Calculated properties

formula	space group	experiment	functional	volume [Å3/atom]
InGa₂Al₃As₆	Cm, monoclinic	-	DFT-PBEsol	23.8
Hf₂ZrTi₂N₅	Imm2, orthorhombic	-	DFT-PBEsol	10.7
ScGaAlN₃	Imm2, orthorhombic	-	DFT-PBE	10.0
ScGa₃O₆	R3, rhombohedral	-	AM05	10.3
SnGeSeTe	R3m, rhombohedral	-	DFT (LDA)	26.0
HfZrS₄	P2₁/c, monoclinic	-	DFT-PBEsol	21.6
ullmannite-type PdSbSe	-	volume 21.08 Å³/atom (diffraction)	DFT-r2SCAN	21.7
HfTiO4	P2/c	-	SevenNet-0 (machine-learned potential)	13.0
monoclinic Ga2S3	Cc	volume 21.34 Å³/atom (294 K, diffraction)	PET-MAD-S 1.6+D3(BJ) (machine-learned potential)	21.3
Sr2BrCl2I	P-6m2	-	PET-OMAD-S (machine-learned potential)	42.9
LaLuAl2O6	R3	-	DFT-PBE	10.8
Zn₂SSe	R3m, rhombohedral	-	PET-OMAD-S (machine-learned potential)	20.8
MnS2	P-1	MnS2 (Pa-3): volume 18.76 Å³/atom (diffraction)	PET-OMat-S+D3(BJ) (machine-learned potential)	15.6
BaSrO2	P4/mmm	-	SevenNet-l3i5 (machine-learned potential)	20.1
Pb₂TeSe	P4/mmm, tetragonal	-	DFT (LDA)	29.6
BaHfSbBi	R3m, rhombohedral	-	PET-OMat-S (machine-learned potential)	33.5
cesium triiodide (CsI₃)	Pnma, orthorhombic	volume 47.45 Å³/atom (diffraction)	DFT-PBEsol	46.5
sulvanite-type copper tantalum sulfide	-	-	DFT-PBEsol	20.0
Ir₂Al₉	P2₁/c, monoclinic	volume 16.23 Å³/atom (diffraction)	PET-MAD-S 1.6 (machine-learned potential)	16.2
Cu2Ag3Al	P2/m	-	PET-MAD-S 1.6 (machine-learned potential)	14.9
CuAu-ordered AlGaAs₂	-	-	PET-OMAD-S (machine-learned potential)	22.8
CdZn₂S₂Se	Imm2, orthorhombic	-	DFT-PBE	23.0
Cd5S3Se2	I-4m2	-	PET-OMAD-S (machine-learned potential)	26.0
CeFeSi	P4/nmm, tetragonal	-	SevenNet-l3i5 (machine-learned potential)	18.3
In₄SbAs₃	P4̄3m, cubic	-	PET-OMat-S (machine-learned potential)	31.3
Si₂GeN₄	Imma, orthorhombic	-	DFT-PBE	9.0
AgHgLi₆	P4/mmm, tetragonal	-	SevenNet-l3i5 (machine-learned potential)	17.4
GaAlSbAs	Cm, monoclinic	-	SevenNet-0+D3(BJ) (machine-learned potential)	25.6
Mg2CdHgTe4	Cm	-	PET-OMat-S (machine-learned potential)	35.5
In2GaAlP4	Cm	-	DFT-PBEsol	22.7
Al₄SbAs₃	P4̄3m, cubic	-	DFT-r2SCAN	24.4
Cu₂MnSiS₄	Pmn2₁, orthorhombic	-	DFT-PBE	18.7